Computed values

HSE run on Cu2CdGeSSe3 [Cm], (010) surface, 8.0 Å film finished: calculated band gap = 1.97 eV
GGA-PBEsol run on CuAg2Au5 [No. 139], (100) surface plane, 4.0 Å thick film finished: N(E) within ~0.2 eV of E_F = 0.366 states/eV per atom
TM run on AgBSe2 [No. 122], (110) surface plane, 8.0 Å thick film finished: calculated E_g (direct) = 1.810 eV
PBEsol+DMFT run on IrFeB [No. 43] finished: largest persistent d-electron local moment in the paramagnet = 2.188 Bohr magnetons, max. d-shell μ_inst = 2.567 Bohr magnetons
HSE run on Cu2Rh4Ir [No. 44] finished: N(E) within ~0.4 eV of E_F = 0.807 states/eV per atom
DFT-LDA run on Ru2Ag3LiO6 [No. 12], (010) surface plane, 8.9 Å thick film (remark: doubtful: it includes the strain energy of another functional's geometry) finished: surface energy γ = 1.71 J m⁻²
r²SCAN+D3(BJ) run on V3TaSe10 [No. 6] finished: m_e* = 1.22 m_e
evGW0@r²SCAN run on LaTlInBiSe4 [P2/m] finished: calculated band gap = 0.66 eV
r²SCAN run on Cr5MgTeSe7 [No. 160] finished: mean atomic volume = 22.3 Å³/atom
r²SCAN run on Cd7ZnS2Se4Te2 [No. 44] finished: m_e* = 0.10 m_e
r²SCAN run on InPd2Np2 [No. 127], Sn_In, 1-in-6 replacement (remark: not the ground state; doubtful: it includes the strain energy of another functional's geometry) finished: substitutional energy = -1.60 eV
r²SCAN run on Cs4SSe [R-3m], I substituting for S, 1 in 4 finished: cell length a = 5.979 Å, lattice parameter c = 29.18 Å, ⟨d_NN⟩ (dopant site, 8-fold coordination) = 3.956 Å, relative change in mean atomic volume = 5.198 %
MACE-MPA-0 (machine-learned potential) run on IrFe2 [No. 12] finished: E_form = 0.00 eV atom⁻¹
HSE run on TbGa2 [P6/mmm] finished: N(E) within ~0.2 eV of E_F = 0.370 states/eV per atom, spin polarisation in the vicinity of the Fermi level = -16.80 %, max. atomic spin moment m_s = 6.125 Bohr magnetons
DFT-LDA run on Al3GaN2As2 [No. 6], neutral Al_Ga, 32-atom simulation cell finished: N(E) within ~0.4 eV of E_F = 0.051 states/eV per atom
GGA-PBEsol run on AgTeSe4 [No. 13], (010) surface plane, 7.9 Å thick film finished: mean NN distance = 2.473 Å, slab thickness d between the centres of the outermost atoms = 6.777 Å, minimum nearest-neighbour distance = 2.308 Å
r²SCAN run on RuHfSb [No. 216], (110) surface plane, 8.8 Å thick film finished: N(E) within ~0.2 eV of E_F = 0.953 states/eV per atom
HSE run on Sc3Pd2Ge4 [C2/m], neutral Pd vacancy, 27-atom cell finished: N(E) within ~0.4 eV of E_F = 0.313 states/eV per atom
r²SCAN+rVV10 run on ZnTe [P4/nmm] finished: mean atomic volume = 27.6 Å³/atom [observed: ZnTe (F-43m): volume 28.22 Å³/atom (diffraction)]
GGA-PBEsol run on LuLi2KSb2 [No. 12] finished: incompressibility = 28 GPa
GGA-PBEsol run on Y2Mg9Sr [No. 12], Cd_Mg (site 2 of 3), 1-in-27 replacement finished: cell length a = 10.49 Å, unit-cell edge length b = 6.064 Å, lattice parameter c = 10.45 Å, ⟨d_NN⟩ (dopant site, 6-fold coordination) = 3.039 Å, relative change in mean atomic volume = -0.613 %
r²SCAN run on ZnPd14Sc [No. 123], neutral V_Pd (site 5 of 5), 32-atom simulation cell finished: average outward relaxation of the first-neighbor shell around the defect = -0.047 Å, largest displacement of a host atom = 0.091 Å
rVV10 run on rhombohedral Bi2Te3 [No. 166] finished: calculated largest gap near E_F = 0.237 eV, calculated E_LUMO − E_HOMO = 0.237 eV [observed: band gap 0.15 eV (300 K)]
PBEsol+D3(BJ) run on Bi2SnMg [No. 122], (110) surface plane, 14.2 Å thick film (remark: doubtful: it includes the strain energy of another functional's geometry) finished: surface energy γ = 0.60 J m⁻²
HSE run on MgBaF4, (010)-oriented slab, ca. 7 Å thick, outermost fluorine exchanged for hydrogen finished: electron affinity (EA) = 1.73 eV
BEEF-vdW run on FeCo2PdNi4 [P-4m2], neutral Pd vacancy, 32-atom cell finished: N(E) within ~0.4 eV of E_F = 1.137 states/eV per atom, spin polarisation in the vicinity of the Fermi level = -69.39 %, net spin magnetization integrated over the cell = 35.68 Bohr magnetons, max. atomic spin moment m_s = 2.753 Bohr magnetons
r²SCAN run on NiRh [No. 141], neutral H_i, 36-atom simulation cell finished: largest displacement of a host atom = 0.042 Å
r²SCAN run on LaRh2ZnSi [P4/nmm], neutral H interstitial, 30-atom cell, from the pure elements finished: E_f = 0.08 eV
r²SCAN run on SnSSe [No. 216], (110) surface plane, 9.4 Å thick film finished: E_vac − E_VBM = 5.75 eV
r²SCAN run on Ni2PtRu [No. 123], (110) surface plane, 7.4 Å thick film finished: mean NN distance = 2.481 Å, slab thickness d between the centres of the outermost atoms = 5.658 Å, minimum nearest-neighbour distance = 2.446 Å
PET-OMAD-S (machine-learned potential) run on InAu2Lu2 [No. 127], Cu_Au, 1-in-12 replacement finished: substitutional energy = 0.88 eV
HSE run on BaSiN2 [I-42d] finished: cell length a = 5.509 Å, lattice parameter c = 7.539 Å, ρ = 5.616 g cm⁻³, mean NN distance = 2.008 Å, average nearest-neighbor distance around Si (CN = 4) = 1.743 Å